Computed values

| crystal | symmetry | case | functional | remark | result | experimental value |
|---|---|---|---|---|---|---|
| Li2ScTaS4 | P2/m | -3% uniaxial strain along [010] | DFT (PBE) | - | unit-cell parameter a 6.175 angstrom; lattice parameter b 3.390 angstrom; lattice parameter c 6.346 angstrom; density ρ 4.601 g/cc; average nearest-neighbor distance 2.532 angstrom; smallest first-neighbour distance of lithium 2.555 angstrom | - |
| ordered Ge0.5Si0.5C | P-6m2, No. 187 | uniaxially strained by -0.5% along [0001] | PBE+D3(BJ) | - | volume 14.4 Å³ per atom | - |
| SrPbTi2O6 | P4/mmm | -0.75% biaxial strain in the (001) plane | r2SCAN meta-GGA | - | unit-cell parameter a 3.896 angstrom; lattice parameter c 7.900 angstrom; density ρ 6.737 g/cc; average nearest-neighbor distance 2.114 angstrom; smallest first-neighbour distance of strontium 2.747 angstrom; distance from strontium to the furthest atom in its first coordination sphere 2.755 angstrom | - |
| cubic hafnium pyrovanadate | Pa-3, No. 205 | (111) in-plane biaxial strain of +2.4% | PET-OMat-S (machine-learned potential) | - | strain energy E_s 7.802 meV per atom; average in-plane stress (σ_xx + σ_yy)/2 (tensile > 0) 3.001 GPa | - |
| GaAlNP | Pmm2 | +1% biaxial strain in the (001) plane | DFT (PBEsol) | doubtful | N(E) within ~0.2 eV of E_F 0.035 states/eV per atom | - |
| MgNiTi4O8 | F-43m | on the lattice of MgNiCr4O8 | DFT (PBEsol) | doubtful | N(E) within ~0.4 eV of E_F 0.511 states/eV per atom | - |
| Co3NiGeSi3 | Pm | - | r2SCAN meta-GGA | - | N(E) within ~0.2 eV of E_F 0.341 states/eV per atom | - |
| L12 Pt3Ti | Pm-3m, No. 221 | - | TPSS | - | volume 15.1 Å³ per atom | volume = 14.80 Å³/atom (diffraction) |
| NbDyS4 | I-4m2, No. 119 | at p = 3 GPa | DFT (PBEsol) | - | unit-cell parameter a 4.977 angstrom; lattice parameter c 10.60 angstrom; density ρ 4.852 g/cc; average nearest-neighbor distance 2.441 angstrom; smallest first-neighbour distance of dysprosium 2.502 angstrom; distance from dysprosium to the furthest atom in its first coordination sphere 2.658 angstrom | - |
| Zr2PbMgS6 | Pmm2, No. 25 | (100) biaxial strain, ε_∥ = +1%, ε_⊥ = 0 | PET-OMAD-S (machine-learned potential) | - | strain energy E_s 1.823 meV per atom; average in-plane stress (σ_xx + σ_yy)/2 (tensile > 0) 0.781 GPa | - |
| CdSn3O4 | - | sheet | DFT (PBEsol) | - | E_f -1.08 eV/atom | - |
| BaSnO3 | Pm-3m | on the lattice of BaFeO3 | WC | - | computed band-gap energy 2.62 eV | unstrained BaSnO3 (perovskite, Pm-3m): band gap = 3.1 eV |
| rutile germanium dioxide | P42/mnm, No. 136 | relaxed from the Pnnm structure | HSE06@PBE | - | computed band-gap energy 3.42 eV | band gap = 4.68 eV (rutile, 10 K, optical absorption) |
| VTaO5 | Pm, No. 6 | at p = 20 GPa | DFT (PBE) | - | volume 10.8 Å³ per atom | VTaO5 (Pnma) at ambient pressure: volume = 16.19 Å³/atom (diffraction) |
| NbTaO5 | Cmcm, No. 63 | - | DFT (PBE) | - | volume 19.1 Å³ per atom | - |
| NaBiS2 | R-3m | +1.6% biaxial strain in the (0001) plane | r2SCAN+D3(BJ) | - | volume 23.8 Å³ per atom | - |